Calculated properties

When the (100) surface of TaWN2 [Pmn21] (4.6 Å film) is calculated with DFT (r2SCAN), the density of states within about 0.2 eV of the Fermi energy is 0.312 states/eV per atom.

We ran DFT (PBE) on a free-standing 2D crystal of LaTe3 and found that its work function Φ is 5.00 eV.

When the (110) facet of rock-salt TaC (14.1 Å thin film) is calculated with DFT (PBEsol), the density of states within about 0.2 eV of the Fermi energy is 0.392 states/eV per atom.

We ran DFT (PBE) on the (110) facet of ZrVC2 [P4/mmm, No. 123] (8.9 Å thin film) and found that its computed band gap E_g is 0.00 eV.

We ran DFT-LDA on Sb substituting for Sn in Na6ZnSn2 [C2/m] (25% Sb) and found that its density of states within about 0.4 eV of the Fermi energy is 0.243 states/eV per atom.

We ran DFT (r2SCAN) on the (110) facet of RuNi [P4/mmm, No. 123] (10.9 Å thin film) and found that its mean nearest-neighbour (NN) spacing is 2.516 angstrom, its extent of the slab's atomic coordinates along the surface normal is 8.998 angstrom and its min. internuclear distance is 2.474 angstrom.

We ran r2SCAN+SOC on the (100) facet of ThPt2Si2 [P4/nmm, No. 129] (6.4 Å thin film) (remark: doubtful) and found that its density of states within about 0.2 eV of the Fermi energy is 0.511 states/eV per atom.

When Cl replacing S (Cl_{S}) (site 3 of 5) in ordered CdS0.625Se0.375 [P3m1, No. 156] (on 1 of 15 sublattice sites) is calculated with PBE+D3 (remark: doubtful: it includes the strain energy of another functional's geometry), the substitution energy E_sub is 0.44 eV.

We ran DFT (PBEsol) on a neutral native N interstitial (N_{i}) in ordered Ga0.5In0.5N [P3m1, No. 156] (calculated in a cell of 36 atoms) and found that its net spin magnetic moment per cell is 1.074 μ_B and its maximum atom-resolved spin moment is 0.242 μ_B.

We ran DFT (r2SCAN) on the (110) facet of rock-salt ScN [Fm-3m, No. 225] (6.4 Å thin film) (remark: doubtful: it includes the strain energy of another functional's geometry) and found that its surface energy is 2.77 J/m2.

We ran DFT (PBEsol) on ordered CaBr0.5Cl1.5 [Pm, No. 6] and found that its bulk modulus B_0 is 22 GPa.

When a free-standing 2D crystal of α-PtO2 [P-3m1, No. 164] (N = 3 layers) is calculated with r2SCAN+D3(BJ), the EA is 5.53 eV.

When Pt2Al3 [P-3m1] is calculated with DFT (r2SCAN), the a-axis length is 4.207 angstrom and the lattice parameter c is 5.194 angstrom. As measured, it has a = 4.209 Å (hexagonal).

When the (110) facet of zinc-blende ZnO (9.7 Å thin film) is calculated with DFT (PBEsol), the E_vac − E_VBM is 6.03 eV. Experimentally, ZnO (P63mc) has an ionisation energy of 7.47 eV.

When Cd3Se2S [Cc, No. 9] is calculated with DFT (r2SCAN), the theoretical density is 5.280 g/cc, the mean nearest-neighbour (NN) spacing is 2.584 angstrom, the a-axis length is 7.406 angstrom, the b is 12.83 angstrom, the lattice parameter c is 7.402 angstrom and the lattice parameter β (conventional cell) is 109.4 deg.

When a free-standing 2D crystal of tetradymite-type Sb2SeTe2 [R-3m, No. 166] (N = 2 layers) is calculated with DFT-LDA, the computed smallest valence-to-conduction band gap at the same k-point is 0.396 eV. As measured, bulk Sb2SeTe2 (R-3m) has a band gap of 0.34 eV (296 K, optical transmission).